## spinel ZnCo₂O₄
r2SCAN+U results
mean Bader basin volume V_Bader of Zn: 10.2 Å3
mean Bader basin volume V_Bader of Co: 7.2 Å3
mean Bader basin volume V_Bader of O: 10.3 Å3

## C₁₇H₁₃CuN₃O₆ (C2, monoclinic)
HSE06 results
calculated direct gap Eg^dir: 3.51 eV

## Sc3Zr3TiN8 (R-3m)
r²SCAN results
elastic modulus c11: 454 GPa
elastic modulus c12: 114 GPa
elastic modulus c13: 108 GPa
elastic modulus c33: 401 GPa
elastic modulus c44: 155 GPa
elastic modulus c14: -4.7 GPa

## Ti₂WZn (P4/mmm, tetragonal)
r²SCAN results
nearest-neighbour Ti–W distance: 2.72 Å
nearest-neighbour Ti–Zn distance: 2.72 Å

## LaAsTe (P4/nmm)
r2SCAN+rVV10 results
atomic volume: 28.2 Å3/atom
lab value: LaAsTe (Pnma): volume 28.05 Å³/atom (153 K, diffraction)

## MgPd₁₂Au₃ (P4/mmm, tetragonal)
r²SCAN results
enthalpy of formation: -0.17 eV/atom

## MgNb4S8 (P63/mmc)
r²SCAN results
total magnetic moment per atom: 0.00 Bohr magnetons per atom

## Ca₂Au₂In₃ (C2/m, monoclinic)
r²SCAN results
bulk modulus K: 60 GPa

## Ni6AlB3 (Cmc21)
r²SCAN results
reflectance (λ = 450 nm): 41 %
reflectance (λ = 550 nm): 49 %
reflectance (λ = 633 nm): 53 %
reflectance (λ = 650 nm): 53 %

## La₂InGe₂ (P4/mbm, tetragonal)
r²SCAN results
imaginary part of the interband dielectric function at 3 eV: 15
imaginary part of the interband dielectric function at 5 eV: 7.1

## C₁₀H₁₄Cl₂F₅N₃Ti (C2/c, monoclinic)
r2SCAN+rVV10 results
electron mass parallel to the c-axis: 2.8 mₑ

## Rb2LiVCl6 (C2/m)
r2SCAN+U+rVV10 results
E above hull: 0.0 meV/atom
calculated density: 2.97 g cm⁻³